First-principles data

ordered ZnS0.5Se0.5 in P3m1 by HSE06+D3(BJ) => calculated Eg^dir 2.744 eV
Sn2GeSiO8 in Cmmm, +4.5% biaxial strain in the (001) plane by PBE => volume per atom 11.4 Å^3/atom
InN, -1% (10-10) biaxial strain by PET-OMat-S (machine-learned potential) (remark: without LO-TO splitting) => ω_max(Γ) 548 cm^-1 [lab value: InN (F-43m): highest zone-centre phonon 457 cm⁻¹ (film, Raman scattering)]
Cs2O, sheet by PBE => average two-dimensional elastic modulus E2D 12.18 N/m
GeZrO4 in P-4m2 by PBEsol => electron effective mass 0.26 m0
Ba2ZrSnO6 in Fm-3m, constrained to the Ba2TiSnO6 lattice by r2SCAN0 => calculated Eg^dir 7.665 eV [lab value: unstrained BaZr0.5Sn0.5O3 (alloy, Pm-3m): band gap 4.2 eV (UV-vis diffuse reflectance at room temperature)]
CdMgO2 in P3m1 by PBE (remark: doubtful) => εs 8.6
orthorhombic PVO4 in Cmcm, -3.6% uniaxial deformation along [100] by PBE (remark: not the ground state) => longest V–X distance (X = first-shell neighbor) 2.095 Å, mean lateral strain ε_lat 1.516 %
PbB2VO6 in R-3 by PBEsol => D(E) averaged from about 0.2 eV below to about 0.2 eV above EF 0.469 states/eV per atom, spin polarization near EF 100 %, max. atomic spin moment ms 0.814 μ_B
HfZrTi2W8 in P3m1, (0001)-plane biaxial strain: +2.4%, cell clamped out of plane by PET-MAD-S 1.6 (machine-learned potential) => ΔE vs. the undeformed cell 27.20 meV/atom, mean in-plane stress (negative in compression) 9.786 GPa
Fe3Ag3Ga2 in Pmmm by MACE-MPA-0 (machine-learned potential) => volume per atom 15.0 Å^3/atom
CdZnS2 in P3m1, +2.4% biaxial strain in the (10-10) plane by Stillinger-Weber (force field) => ΔE vs. the undeformed cell 10.65 meV/atom, mean in-plane stress (negative in compression) 3.039 GPa
CaC2 in P-1, initial symmetry P-1, configuration 2 by PBEsol => εs 9.4
W2MoVS8 in Pmm2 by PBE => D(E) averaged from about 0.4 eV below to about 0.4 eV above EF 0.234 states/eV per atom
Ti4Pt3NiSi8 in Pm, +1% uniaxial deformation along [001] by PET-OMat-S (machine-learned potential) => volume per atom 15.4 Å^3/atom
ordered Hf0.25Zr0.75C in Pm-3m by PBEsol => volume per atom 12.6 Å^3/atom